GGA-PBEsol gives Y-123 (Y-123) a formation energy from the elements of -1.91 eV/atom. In experiments on it, the formation enthalpy is -2660 kJ/mol, or -2.12 eV/atom (solution calorimetry). r2SCAN+rVV10 gives β-ruthenium tetraphosphide a bulk modulus B0 of 161 GPa. phonons at Γ and the response to a field (r2SCAN) gives orthorhombic BaLaCuTe3 (Pnma) an ε_static as supplied to AMSET of 14.8 and an effective polar phonon energy of 17 meV. r2SCAN with the coupling to phonons gives tetragonal Ti2Ag5 (I4/mmm) a Sommerfeld constant from r2SCAN with any spin-orbit coupling correction included of 5.27 mJ/(mol K²).